| crystal | symmetry | case | experiment | method | remark | result |
|---|---|---|---|---|---|---|
| FeAgC2O6 | R-3 | ε_[0001] = -1%, uniaxial | - | GGA-PBE | not the ground state | cell length a 4.852 angstrom; c 16.50 angstrom; density 4.202 g/cm³; mean NN distance 1.490 angstrom; minimum first-shell distance around Fe 2.049 angstrom; first-shell Fe bond distance (max.) 2.049 angstrom |
| Ni4Pd2Co3Fe3 | Cm | ε_[100] = +3.6%, uniaxial | - | GGA-PBEsol | - | cell length a 4.522 angstrom; cell length b 7.484 angstrom; c 8.318 angstrom; density 9.480 g/cm³; mean NN distance 2.456 angstrom; minimum first-shell distance around Ni 2.435 angstrom |
| GdGa | Cmcm | +0.5% biaxial strain in the (001) plane | GdGa (Cmcm): a = 4.345, b = 11.019, c = 4.108 Å (polycrystal, 295 K, powder X-ray diffraction, on the paper's own axes) | GGA-PBEsol | - | cell length a 4.280 angstrom; cell length b 10.96 angstrom; c 4.068 angstrom; density 7.903 g/cm³; mean NN distance 2.815 angstrom; minimum first-shell distance around Gd 3.048 angstrom |
| Bi4Ni3 | C2/m | (001) biaxial strain, ε = +1% | - | GGA-PBE | - | cell length a 13.15 angstrom; cell length b 4.227 angstrom; c 5.711 angstrom; density 11.07 g/cm³; mean NN distance 2.749 angstrom; minimum first-shell distance around Bi 2.724 angstrom |
| BiCuF4 | R-3m | - | - | r2SCAN meta-GGA | - | cell length a 4.052 angstrom; c 17.78 angstrom; density 6.868 g/cm³; mean NN distance 2.295 angstrom |
| lutetium fluoride | P-3c1 | ε_[0001] = +1.2%, uniaxial | unstrained LuF3 (Pnma): density 8.3 g/cm³ | GGA-PBEsol | - | cell length a 6.536 angstrom; c 6.837 angstrom; density 9.139 g/cm³; mean NN distance 2.219 angstrom; minimum first-shell distance around Lu 2.184 angstrom; first-shell Lu bond distance (max.) 2.384 angstrom |
| Co8WTaTi2 | R3m | (0001) biaxial strain, ε = -1% | - | GGA-PBE | - | cell length a 4.654 angstrom; c 23.20 angstrom; density 10.67 g/cm³; mean NN distance 2.452 angstrom; minimum first-shell distance around Ta 2.697 angstrom; first-shell Ta bond distance (max.) 2.910 angstrom |
| Ru6Rh7Co | P3m1 | - | - | GGA-PBE | - | cell length a 2.715 angstrom; c 30.13 angstrom; density 11.97 g/cm³; mean NN distance 2.644 angstrom; minimum first-shell distance around Ru 2.559 angstrom; first-shell Ru bond distance (max.) 2.715 angstrom |
| SnCu2Ag | P-6m2 | - | - | r2SCAN meta-GGA | - | cell length a 4.117 angstrom; c 4.844 angstrom; density 8.260 g/cm³; mean NN distance 2.542 angstrom; minimum first-shell distance around Cu 2.417 angstrom; first-shell Cu bond distance (max.) 2.669 angstrom |
| TiZr2Ba3O9 | P4/mmm | ε_[110] = +0.5%, uniaxial | - | r2SCAN meta-GGA | - | cell length a 4.159 angstrom; c 12.36 angstrom; density 6.108 g/cm³; mean NN distance 2.211 angstrom; minimum first-shell distance around Ba 2.846 angstrom; first-shell Ba bond distance (max.) 2.978 angstrom |
| GeSnS2Se2 | - | 2D sheet | - | GGA-PBEsol | - | cell length a 3.603 angstrom; cell length b 6.243 angstrom; mean NN distance 2.509 angstrom; thickness t measured between outermost atomic centres 3.188 angstrom; minimum first-shell distance around Ge 2.472 angstrom; first-shell Ge bond distance (max.) 2.541 angstrom |
| VTiBa2S6 | P-3m1 | (0001) biaxial strain, ε = +0.75% | - | GGA-PBEsol | - | cell length a 6.711 angstrom; c 5.560 angstrom; density 4.332 g/cm³; mean NN distance 2.566 angstrom; minimum first-shell distance around Ba 3.343 angstrom; first-shell Ba bond distance (max.) 3.429 angstrom |
| HgSiO3 | C2/m | at 6 GPa | - | GGA-PBE | - | cell length a 14.04 angstrom; cell length b 2.801 angstrom; c 5.942 angstrom; density 8.020 g/cm³; mean NN distance 1.832 angstrom; minimum first-shell distance around Si 1.705 angstrom |
| W5TaN6 | Pm | (001) biaxial strain, ε = +1.6% | - | r2SCAN meta-GGA | - | cell length a 5.862 angstrom; cell length b 2.917 angstrom; c 7.517 angstrom; density 15.56 g/cm³; mean NN distance 2.172 angstrom; minimum first-shell distance around W 2.152 angstrom |
| KAs4O6I | P6/mmm | (0001) biaxial strain, ε = +0.5% | unstrained KAs4O6I (P6/mmm): a = 5.281, c = 9.169 Å (diffraction) | GGA-PBE | - | cell length a 5.393 angstrom; c 9.565 angstrom; density 3.871 g/cm³; mean NN distance 2.116 angstrom; minimum first-shell distance around As 1.846 angstrom; first-shell As bond distance (max.) 1.846 angstrom |
| InCuAg2 | P3m1 | at 6 GPa | - | r2SCAN meta-GGA | - | cell length a 2.922 angstrom; c 27.14 angstrom; density 9.784 g/cm³; mean NN distance 2.740 angstrom; minimum first-shell distance around In 2.712 angstrom; first-shell In bond distance (max.) 3.009 angstrom |
| yttrium niobate | P-4m2 | at 12 GPa | YNbO4 (β-fergusonite, C2/c) at ambient pressure: density 5.57 g/cm³ (calculated from cell) | GGA-PBEsol | - | cell length a 3.503 angstrom; c 5.200 angstrom; density 6.398 g/cm³; mean NN distance 2.081 angstrom |
| MgV2O6 | C2/m | - | - | GGA-PBE | - | cell length a 10.11 angstrom; cell length b 3.470 angstrom; c 7.093 angstrom; density 2.983 g/cm³; mean NN distance 1.749 angstrom; conventional-cell β 96.32 ° |
| ZrMo2ReS8 | P3m1 | +2.4% biaxial strain in the (0001) plane | - | PBE+D3(BJ) | - | cell length a 3.340 angstrom; c 23.61 angstrom; density 5.282 g/cm³; mean NN distance 2.454 angstrom; minimum first-shell distance around Mo 2.445 angstrom; first-shell Mo bond distance (max.) 2.448 angstrom |
| gallium | I-43d | (111) biaxial strain, ε = +1% | unstrained Ga (alpha (A11), Cmce): density 5.91 g/cm³ | r2SCAN meta-GGA | - | cell length a 5.987 angstrom; density 6.478 g/cm³; mean NN distance 2.779 angstrom; minimum first-shell distance around Ga 2.779 angstrom; first-shell Ga bond distance (max.) 2.824 angstrom; perpendicular strain ε_⊥ along the (111) normal -1.630 % |
| ordered Nb0.8Ta0.2N | P-6m2 | ε_[0001] = +2%, uniaxial | - | GGA-PBEsol | - | cell length a 2.922 angstrom; c 14.59 angstrom; density 9.586 g/cm³; mean NN distance 2.228 angstrom; minimum first-shell distance around N 2.226 angstrom; first-shell N bond distance (max.) 2.237 angstrom |
| RuTiSr3O7 | I4mm | (110) biaxial strain, ε = -1.5% | - | GGA-PBEsol | - | cell length a 3.862 angstrom; c 20.07 angstrom; density 5.811 g/cm³; mean NN distance 2.078 angstrom; minimum first-shell distance around O 1.931 angstrom; first-shell O bond distance (max.) 2.011 angstrom |
| mercurous bromide | I4/mmm | - | a = 4.66 Å, density 7.51 g/cm³ | r2SCAN+D3(BJ) | - | cell length a 4.643 angstrom; c 11.29 angstrom; density 7.652 g/cm³; mean NN distance 2.588 angstrom; minimum first-shell distance around Br 2.588 angstrom; first-shell Br bond distance (max.) 2.588 angstrom |
| InCd2N | Cmcm | - | - | GGA-PBE | - | cell length a 3.547 angstrom; cell length b 21.55 angstrom; c 4.355 angstrom; density 7.057 g/cm³; mean NN distance 2.474 angstrom |